Computed values

crystal  symmetry  case  experiment  method  remark  result
Ta3Zr2NbN3  Cm  +1.5% biaxial strain in the (001) plane, other dimensions held  -  PBEsol  -  density of states within about 0.2 eV of the Fermi energy 0.339 states/eV per atom; strain energy E_s 10.83 meV per atom; average in-plane normal stress (+ tensile, − compressive) 8.236 GPa
ordered Hg0.5Cd0.5Se  P3m1  at a pressure of 3 GPa  -  PBE  -  calculated E_g 0.0 eV
RuCoBr6  P-31m  -  -  PBE+D3(BJ)  -  total magnetic moment per atom 0.1 μB/atom
Al4NiPt3  R3  biaxial ε_∥ = -0.5%, (0001) plane  -  PBEsol  -  average volume per atom 14 A^3/atom
HfWSe2Te2  P-6m2  [11-20] axis strained uniaxially by -2%  -  PBEsol  -  density of states within about 0.2 eV of the Fermi energy 0.345 states/eV per atom
C14 Fe2Ti  -  -  -  rVV10  -  calculated E_g 0.0 eV
RuZrPb2O6  P4/mmm  -  -  PBE  -  density of states within about 0.2 eV of the Fermi energy 0.487 states/eV per atom
2H-GaAs  -  -  GaAs (zincblende, F-43m): bulk modulus = 75.3 GPa  PBE+D3  -  bulk modulus B 67 GPa
NbYO4  I-4m2  (100) in-plane biaxial strain of +2.4%, no out-of-plane cell relaxation  -  PBEsol  -  average nearest-neighbor distance 2.029 angstrom; minimum distance from Y to its nearest neighbors 2.174 angstrom; longest Y–X distance (X = first-shell neighbor) 2.191 angstrom
ZrHfSr2O6  P4/mbm  biaxial ε_∥ = -1.2%, (001) plane  -  PET-OMAD-S (machine-learned potential)  -  strain energy E_s 3.623 meV per atom; average in-plane normal stress (+ tensile, − compressive) -3.636 GPa
ordered Ge0.25Si0.75O2  P-4m2  at a pressure of 3 GPa  -  HSE06@PBE  -  calculated E_g^dir 6.742 eV
AlScInLuO6  R3  -  -  mBJ  -  m_e* 0.54 m_e
NbW3S7Se  P3m1  -1% uniaxial strain along [1-100]  -  GFN1-xTB (tight binding)  -  average volume per atom 17 A^3/atom
WMoS4  -  sheet  -  PBE  -  electron affinity (EA) 4.1 eV
Zr6C5N  P-3m1  -  -  r2SCAN  -  enthalpy of formation -1.3 eV atom⁻¹
ordered Mg0.5Zn0.5O  P3m1  -  Mg0.5Zn0.5O (alloy): band gap = 4.5 eV (film)  PBE0@PBE  -  calculated E_g 4.1 eV
Ag2Ta8O21  C2/m  -  -  r2SCAN  -  lattice parameter along the a axis 10.71 angstrom; b 6.478 angstrom; unit-cell parameter c 10.29 angstrom; theoretical density 9.444 g/cm^3; average nearest-neighbor distance 1.985 angstrom; cell angle beta (conventional cell) 100.1 °
RbAu  Pm-3m  -1.5% biaxial strain in the (001) plane  unstrained RbAu (CsCl type, Pm-3m): density = 6.78 g/cm³  PBEsol  -  theoretical density 7.295 g/cm^3; average nearest-neighbor distance 3.470 angstrom; minimum distance from Rb to its nearest neighbors 3.470 angstrom; longest Rb–X distance (X = first-shell neighbor) 3.470 angstrom; relative change in the (001) interplanar spacing 1.591 %
NiMnSSe  Pmc21  [100] axis strained uniaxially by -0.5%  -  LDA  -  total magnetic moment per atom 0.8 μB/atom
ordered Sc0.5In0.5N  R-3m  -  -  PET-MAD-S 1.6 (machine-learned potential)  -  elastic tensor component C44 89.94 GPa; Poisson's ratio ν_H in the Hill approximation 0.253; polycrystalline longitudinal sound velocity 7.267 km s⁻¹; aggregate shear-wave velocity V_S 4.177 km s⁻¹; elastic-constant Debye temperature T_D 604.8 K
wurtzite InP  P63mc  +3.6% uniaxial strain along [0001], other dimensions held  InP (P63mc): band gap = 1.42 eV (nanostructure, 300 K, photoluminescence)  GW (G0W0 from LDA)  -  calculated E_g 0.9 eV
Al2NCl  P3m1  at 8 GPa  -  LDA  doubtful  density of states within about 0.4 eV of the Fermi energy 0.161 states/eV per atom
BiInP2  Cm  -  -  PBEsol  -  enthalpy of formation 0.2 eV atom⁻¹
anhydrite (CaSO4)  Cmcm  [100] axis strained uniaxially by -0.8%  -  r2SCAN  -  m_e* 0.52 m_e